DFT results

Task: estimate the GGA-PBEsol result for orthorhombic Ag2SnTe3 in Cmc2_1.
Answer: bulk modulus K 44 GPa

Task: estimate the GGA-PBEsol result for ZnAlBiTe in R3m.
Answer: bulk modulus K 45 GPa

Q: What does GGA-PBEsol give for tetragonal Hf2Au3Li in P4mm?
A: The bulk modulus K is 135 GPa.

Task: estimate the PET-MAD-S 1.6+D3(BJ) (machine-learned potential) result for tetragonal Mg2SeTe in P4/mmm.
Answer: bulk modulus K 57 GPa

Q: What does GGA-PBEsol give for CrMn2Ni in P4/mmm (remark: doubtful)?
A: The bulk modulus K is 176 GPa.

Q: What does GGA-PBEsol give for triclinic KRb3I4Br2Cl2 in P1?
A: The bulk modulus K is 10 GPa.

Task: estimate the MACE-MPA-0 (machine-learned potential) result for monoclinic Sc6Tl2InS3 in C2/m.
Answer: bulk modulus K 72 GPa

Task: estimate the PET-OMAD-S (machine-learned potential) result for monoclinic Ba2Ca2Au4As3P in Cm.
Answer: bulk modulus K 64 GPa

Q: What does SevenNet-0 (machine-learned potential) give for hexagonal SrPdO3 in P6_322?
A: The bulk modulus K is 82 GPa.

Task: estimate the PET-OMat-S (machine-learned potential) result for monoclinic Ir2PtCuAl2 in C2.
Answer: bulk modulus K 206 GPa

Q: What does GGA-PBEsol give for orthorhombic Ca2MgSe3 in Immm?
A: The bulk modulus K is 55 GPa.

Task: estimate the HSEsol result for Na2Li2Ca4SbAsP2 in Pm.
Answer: bulk modulus K 38 GPa

Task: estimate the HSE result for AgCuGa4 in P4/mmm.
Answer: bulk modulus K 65 GPa

Q: What does PET-OMat-S (machine-learned potential) give for tetragonal CaNi4SiP2 in P4/mmm?
A: The bulk modulus K is 130 GPa.

Q: What does GGA-PBEsol give for trigonal BaCa2Sb2 in P-3m1?
A: The bulk modulus K is 32 GPa.

In the lab, NaN3 (C2/m) shows a bulk modulus of 17.56 GPa (equation of state).
Q: What does SevenNet-0 (machine-learned potential) give for rhombohedral NaN3?
A: The bulk modulus K is 27 GPa.

Task: estimate the PET-OMat-S (machine-learned potential) result for tetragonal Ti2Pt2GaSb in I-42d.
Answer: bulk modulus K 137 GPa

Q: What does SevenNet-l3i5 (machine-learned potential) give for tetragonal CsRbK2OI2 in I4mm?
A: The bulk modulus K is 12 GPa.

Task: estimate the GGA-PBEsol result for rhombohedral Ca2CdTeO6 in R3.
Answer: bulk modulus K 114 GPa

Q: What does MACE-MPA-0 (machine-learned potential) give for orthorhombic Mo3Rh5 in Amm2?
A: The bulk modulus K is 283 GPa.

Q: What does PET-OMAD-S (machine-learned potential) give for trigonal Al6NP4As in P3m1?
A: The bulk modulus K is 87 GPa.

Task: estimate the GGA-PBEsol result for tetragonal La2AlCd in P4/mmm.
Answer: bulk modulus K 50 GPa

Task: estimate the PET-OMAD-S (machine-learned potential) result for monoclinic In3BN2SbP in Cm.
Answer: bulk modulus K 87 GPa

Q: What does GGA-PBEsol give for La2ZrInO in P4/mmm?
A: The bulk modulus K is 84 GPa.

Task: estimate the GGA-PBEsol result for monoclinic AgZnInS3 in Cm.
Answer: bulk modulus K 67 GPa

Task: estimate the GGA-PBEsol result for orthorhombic NbMo5 in Cmmm.
Answer: bulk modulus K 264 GPa

Experiment gives LaCuO2 (delafossite, rhombohedral, R-3m) a bulk modulus of 154 GPa (powder, high-pressure XRD).
Q: What does GGA-PBEsol give for LaCuO2 in P63/mmc?
A: The bulk modulus K is 111 GPa.

Task: estimate the MACE-MPA-0 (machine-learned potential) result for orthorhombic Pb3SrO4 in Cmmm.
Answer: bulk modulus K 89 GPa

Q: What does GGA-PBEsol give for Zn2CuAl in Cmmm?
A: The bulk modulus K is 102 GPa.

Task: estimate the PET-OMat-S (machine-learned potential) result for orthorhombic La4RuIr in Cmmm.
Answer: bulk modulus K 54 GPa

Q: What does MACE-MPA-0 (machine-learned potential) give for Fe3PtCo2 in Cmmm (remark: doubtful: it relaxed to a cell whose proportions differ from the given one's by over 8%)?
A: The bulk modulus K is 182 GPa.

Q: What does GGA-PBEsol give for NaCl-type SnAs (at 3 GPa)?
A: The bulk modulus K is 88 GPa.